We ran r2SCAN on Ru2BC (space group P-6m2) (4 + 4 superlattice) and found that its V/N is 10.0 A^3/atom.
We ran LAK on PtIrW2 (space group Pmm2, #25) (superlattice with 1/1 periodicity) and found that its V/N is 15.3 A^3/atom.
When Cu3Au-type Ir3Ti is calculated with HSE06, the V/N is 14.1 A^3/atom. Measurements on Ir3Ti (Pm-3m) find a volume of 14.21 Å³/atom (diffraction).
When AlReSi (space group P4/nmm, #129) is calculated with r2SCAN, the V/N is 13.5 A^3/atom.
When MoGeO2 (space group R-3m) is calculated with r2SCAN, the V/N is 11.8 A^3/atom.
We ran PBEsol on BiGa2Sb (space group P-4m2, #115) (superlattice with 3/3 periodicity) and found that its V/N is 30.1 A^3/atom.
When AlPt2 (space group I4/mmm, #139) is calculated with r2SCAN, the V/N is 14.6 A^3/atom.
We ran HSE06 on HgMgCd4Se4Te2 (space group Pmn2_1, #31) (superlattice with 2/2 periodicity) and found that its V/N is 30.7 A^3/atom.
When Fe2W2ScLa (space group Pmna, #53) (superlattice with 2/2 periodicity) is calculated with PBEsol, the V/N is 16.8 A^3/atom.
When Rb2K2AgAuP2 (space group Pm) (2 + 2 superlattice) is calculated with HSE06, the V/N is 30.3 A^3/atom.
When ordered Cd0.5Hg0.5Te (space group P4/nmm, #129) (superlattice with 4/4 periodicity) is calculated with r2SCAN, the V/N is 28.4 A^3/atom.
When LaNiCu2 (space group R3m) is calculated with PBEsol, the V/N is 17.4 A^3/atom.
When CdAgNaSeS (space group P3m1, #156) (superlattice with 3/3 periodicity) is calculated with AM05, the V/N is 22.3 A^3/atom.
We ran r2SCAN on Ca6S5 (space group C2/m, #12) and found that its V/N is 25.1 A^3/atom.
We ran SevenNet-l3i5 (machine-learned potential) on L12 TiCo3 (space group Pm-3m) and found that its V/N is 11.7 A^3/atom. In the lab, TiCo3 (Pm-3m) shows a volume of 11.80 Å³/atom (diffraction).
When Al4Co6NiFe (space group Pmmm, #47) (superlattice with 1/1 periodicity) is calculated with PET-OMat-S (machine-learned potential), the V/N is 11.5 A^3/atom.